Crystal	Symmetry	Case	Functional	Remark	Result	lab value
TaF4 (tantalum fluoride)	Fmmm	-	vdW-DF2	-	calculated Eg 0.00 eV	-
Nb4STe	Imma	-	r2SCAN+D3(BJ)	-	mean atomic volume 20.2 Å³/atom	-
AsCu3S4	P-43m	(001)-plane biaxial strain: +2.4%, cell clamped out of plane	HSE	-	energy relative to the unstrained structure 10.08 meV per atom; average in-plane stress (σxx + σyy)/2 (tensile > 0) 3.443 GPa	-
HP3-S2Si	-	[001] axis strained by -4.5%, remaining dimensions unchanged	HSE	-	calculated Eg 4.05 eV	-
HfSSe	P3m1	at 1 GPa	r2SCAN+D3(BJ)	without LO-TO splitting	highest-frequency Γ mode without LO–TO splitting 329 cm-1	-
Fe-Al-Ga compound Fe2Al3Ga	C2	-	r²SCAN	-	heat of formation -0.12 eV/atom	-
hexagonal InGaO3	P63/mmc	-2.25% uniaxial strain along [11-20]	r2SCAN+D4	-	mean atomic volume 11.3 Å³/atom	unstrained InGaO3 (P63/mmc): volume 11.42 Å³/atom (diffraction)
SrMg2H6 (strontium magnesium hydride)	P4/mmm	-	MS2	doubtful	electron band mass 0.49 m_e	-
HfTaSnSe6 (hafnium tantalum tin selenide)	P3m1	-	vdW-DF-cx	-	mean atomic volume 23.8 Å³/atom	-
Mn-Au-Ga compound MnAu2Ga	Fm-3m	uniaxially strained by -1.2% along [110]	DFT-LDA	-	total magnetic moment per atom 0.97 μB/atom	-
Sr-Co-Cu compound Sr2CoCu	R3m	-	MACE-MPA-0 (machine-learned potential)	-	Hill-averaged shear modulus GH 12.24 GPa; modulus of elasticity (Hill average) 31.22 GPa; C11 59.51 GPa; C12 18.61 GPa; C13 10.47 GPa; C33 27.75 GPa	-
CaNbO3	R-3c	-	r²SCAN	doubtful: two programs disagree under PBEsol	reflectivity R(λ = 589 nm) 14.40 %; index of refraction at 589 nm 0.596; 589 nm extinction coefficient 0.488	-
YSi2 (yttrium silicide)	P6/mmm	[0001] axis strained by +1.6%, remaining dimensions unchanged	PET-MAD-S 1.6 (machine-learned potential)	-	lowest ω_opt(Γ) (< 0 if imaginary) 141.8 cm-1	-
SnO	Pca21	-	r2SCAN+rVV10	-	mean atomic volume 19.0 Å³/atom	SnO (P4/nmm): volume 17.48 Å³/atom (diffraction)
Nb-Ni compound Nb5Ni	Cmmm	at p = 20 GPa	GGA-PBEsol	-	lowest ω_opt(Γ) (< 0 if imaginary) 125.6 cm-1	-
Mg-Zr-Fe compound MgZrFe4	F-43m	-	SCAN	-	mean density of states in a window of roughly ±0.2 eV centred on EF 0.997 states/eV per atom; spin polarisation near the Fermi level -62.37 %; largest local magnetic moment (spin contribution) 2.388 μ_B	-
BrCd3I2P	Pm	fixed Cd3PClI2 cell	AM05	-	calculated smallest direct gap 1.300 eV	-
YTiIr2	P4/mmm	-	GGA-PBEsol	-	Debye temperature ΘD from the average sound velocity 310.4 K	-
In3GaAl2N6 (indium gallium aluminum nitride)	P3m1	under biaxial strain of -2.4% in the (0001) plane	AM05	-	mean atomic volume 12.6 Å³/atom	-
RuPdNi2	P4/mmm	-	r²SCAN	doubtful: a missing or small moment may come from starting with too little spin, or none	mean density of states in a window of roughly ±0.2 eV centred on EF 1.636 states/eV per atom; average Fermi velocity 2.730 10⁵ m/s	-
Li2LaAlTe4 (lithium lanthanum aluminum telluride)	P2/m	-	r²SCAN	-	mass per unit volume 5.022 g/cc; mean distance to the closest neighbouring atom 2.954 Å; lattice parameter a 7.438 Å; lattice parameter b 4.258 Å; c-axis length 7.577 Å; ∠(a, c) of the conventional cell 108.0 degrees	-
Sr3Ga2S6 (strontium gallium sulfide)	I4/mmm	-	DFT-LDA	-	heat of formation -1.50 eV/atom	-
Ta-Nb-Cu-Ru compound TaNbCu3Ru3	P4mm	fixed TaNbCu3Al3 cell	r²SCAN	-	lowest ω_opt(Γ) (< 0 if imaginary) 88.48 cm-1	-
RhCuAs	F-43m	-	PET-OMat-S (machine-learned potential)	-	Hill-averaged shear modulus GH 13.22 GPa; modulus of elasticity (Hill average) 38.40 GPa; C11 137.3 GPa; C12 130.7 GPa; C44 30.10 GPa; ν_VRH 0.452	-
Ti-Cd compound Ti3Cd2	R-3m	-	PBEsol+SOC	-	calculated Eg 0.00 eV	-
Br3INb2O2	P1	-	HISS	-	calculated smallest direct gap 2.375 eV	-
Cs6Au4BrCl	I4/mmm	-	PBEsol+D3(BJ)	-	heat of formation -0.79 eV/atom	-
Ba-Ga-Al compound BaGa3Al4	P4/mmm	-	DFT-LDA	-	mean atomic volume 20.3 Å³/atom	-
Ba-Cu-Ga compound BaCuGa3	I4mm	fixed BaCuSn3 cell	GGA-PBEsol	-	c-axis resistivity–mean free path product 20.07 10⁻¹⁶ Ω m²	-
MgWS4 (magnesium tungsten sulfide)	P2/c	under biaxial strain of -3% in the (100) plane	BLYP	doubtful: the gap is so narrow that the bands may be crossed or inverted	calculated Eg 0.05 eV	-
Mo-Al compound MoAl	Cmcm	-	PET-MAD-S 1.6 (machine-learned potential)	-	mean atomic volume 15.1 Å³/atom	-
Hf2SnS3Se3	P3m1	+3% biaxial strain in the (0001) plane, other dimensions held	B3LYP+SOC	-	calculated smallest direct gap 1.687 eV	-